Calculated properties

Q: What does r²SCAN+rVV10 give for YMnO3 (P63cm)?
A: The volume is 12.2 Å³ per atom.
Experiment gives YMnO3 (P63cm) a volume of 12.41 Å³/atom (293 K, diffraction).

Task: estimate the vdW-DF2 result for L12 PdAu3.
Answer: volume 19.5 Å³ per atom